## PdCo (P-6m2)
PBEsol results
magnetic moment per atom: 1.08 μB per atom
experimental value: PdCo (Fm-3m): saturation moment per atom = 1.16 μB (extrapolated to 0 K and infinite field, magnetic induction)

## SnO2 (P6222)
PBEsol results
computed direct gap Eg,dir: 2.070 eV
experimental value: SnO2 (P42/mnm): band gap = 3.6 eV (300 K, optical)